Calculated properties

According to PBE0, CaSi2B2O8 in Pnma has a static dielectric constant of 7. As measured, it has a static permittivity of 6.74 (by parallel-plate capacitance, on a single crystal). At the DFT (r2SCAN) level, α-KNO$_3$ shows a static dielectric constant of 4. In the lab, it shows a static permittivity of 4.37 (powder, 293 K, radio-frequency dielectric measurement). According to r²SCAN+U, with HSE06's ε∞, santarosaite (copper metaborate) has a static dielectric constant of 6. In experiments on it, the static permittivity is 5.3 (tetragonal, ceramic, 293 K, terahertz time domain spectroscopy). At the DFT (r2SCAN) level, cubic NaClO$_3$ shows a static dielectric constant of 5. Measurements on it find a static permittivity of 5.28 (298 K, at 1 kHz). According to RPBE, LiZnPO4 in Cc has a static dielectric constant of 6. According to r²SCAN+D4, scheelite-type NaIO$_4$ has a static dielectric constant of 8. Experimentally, it has a static permittivity of 6.3 (scheelite structure, polycrystal, 298 K). According to r²SCAN0, phenacite-type MoLi$_2$O$_4$ has a static dielectric constant of 5. Measurements on it find a static permittivity of 5.61 (ceramic, microwave, cold sintered, 95.7% dense). At the r²SCAN+D3 level, ZnEr$_2$BaO$_5$ in Pnma, no. 62 shows a static dielectric constant of 18. Measurements on ZnEr2BaO5 (Pnma) find a static permittivity of 16.3 (ceramic, at 9.9 GHz). According to r²SCAN+rVV10, rock-salt PbS has a static dielectric constant of 193. In the lab, it shows a static permittivity of 170 (rock salt, low-frequency). At the r²SCANh level, NaCl-type RbBr shows a static dielectric constant of 5. Measurements on it find a static permittivity of 4.9 (NaCl structure, 298 K). At the r²SCAN+D3, with HSE06's ε∞ level, NiWO4 in P2/c shows a static dielectric constant of 15. When it is measured, the static permittivity is 17.4 (298 K, epsilon11 component, 5-500 kHz). According to hybrid DFT (HSE06), EuO in Fm$\bar{3}$m, no. 225 has a static dielectric constant of 48. In the lab, it shows a static permittivity of 24. At the DFT (PBEsol) level, spinel Cr$_2$CdS$_4$ shows a static dielectric constant of 14. As measured, it has a static permittivity of 9.79 (spinel, 300 K). According to revPBE+D3, X2-Y$_2$SiO$_5$ in C2/c, no. 15 has a static dielectric constant of 12. Experimentally, it has a static permittivity of 10.39 (monoclinic, single crystal, along b, 296 K, multi-mode whispering gallery microwave resonator). According to DFT (r2SCAN), Na2WO4 in Fd-3m has a static dielectric constant of 6. As measured, Na2WO4 (Fd-3m) has a static permittivity of 5.6 (ceramic, microwave frequency). According to HSE06+D3, Fe$_5$Y$_3$O$_{12}$ in Ia$\bar{3}$d, no. 230 has a static dielectric constant of 16. Experimentally, Fe5Y3O12 (Ia-3d) has a static permittivity of 16.2 (garnet, ceramic, at X-band). According to BLYP, chalcopyrite ZnSiP$_2$ in I$\bar{4}$2d, no. 122 has a static dielectric constant of 13. In the lab, ZnSiP2 (I-42d) shows a static permittivity of 11.2. According to B3LYP, clinopyroxene MgCaSi$_2$O$_6$ has a static dielectric constant of 8. Measurements on it find a static permittivity of 8.6 (diopside, at 1 MHz). At the B3LYP level, PbF$_2$ in Fm$\bar{3}$m, no. 225 shows a static dielectric constant of 39. Measurements on PbF2 (Fm-3m) find a static permittivity of 29.3 (cubic). According to DFT (r2SCAN), weissbergite (TlSbS2) in P-1 has a static dielectric constant of 57. Experimentally, it has a static permittivity of 11.891 (300 K). According to r²SCANh, Ca2InNbO6 in P21/c has a static dielectric constant of 26. As measured, Ca(In0.5Nb0.5)O3 (alloy, perovskite) has a static permittivity of 30 (ceramic, microwave frequency). At the PBEsol+U level, rock-salt CoO in Fm-3m (remark: on the crystal relaxed again in that, with a U of 3.32 eV on Co) shows a static dielectric constant of 16. In the lab, it shows a static permittivity of 12.9 (298 K, at 100 Hz to 10 GHz). At the DFT (LDA) level, Sr2Nb2O7 in Cmc21 shows a static dielectric constant of 47. In the lab, it shows a static permittivity of 42 (at 100 kHz). At the BLYP level, ZnTm$_2$BaO$_5$ in Pnma, no. 62 shows a static dielectric constant of 24. In experiments on it, the static permittivity is 16.1 (at 9.9 GHz). At the r²SCAN0 level, kotoite-type Mg$_3$B$_2$O$_6$ shows a static dielectric constant of 7. In experiments on Mg3B2O6 (Pnnm), the static permittivity is 7.2 (ceramic, at 16 GHz). At the DFT (PBEsol) level, Bi$_2$O$_2$Se in I4/mmm, no. 139 shows a static dielectric constant of 142. As measured, Bi2O2Se (I4/mmm) has a static permittivity of 150 (along c). At the DFT (r2SCAN) level, TiBa$_2$Ge$_2$O$_8$ in Cmm2, no. 35 shows a static dielectric constant of 22. According to r²SCAN0, olivine MgLiPO$_4$ has a static dielectric constant of 7. In the lab, it shows a static permittivity of 6.4 (ceramic, microwave, sintered at 950 C for 2 h). At the DFT (PBE) level, Ga$_2$MgS$_4$ in C2/c, no. 15 shows a static dielectric constant of 10. At the r²SCAN+D3 level, α-Sb$_2$Te$_3$ shows a static dielectric constant of 157. Measurements on it find a static permittivity of 168 (trigonal, in the basal plane). At the DFT (PBE) level, MgAl2O4 spinel in Fd-3m shows a static dielectric constant of 9. In the lab, MgAl2O4 (Fd-3m) shows a static permittivity of 8.4 (spinel). According to HSEsol, MoAg$_2$O$_4$ in Fd$\bar{3}$m, no. 227 has a static dielectric constant of 10. Experiment gives MoAg2O4 (Fd-3m) a static permittivity of 8.08 (ceramic, microwave, sintered at 450 C).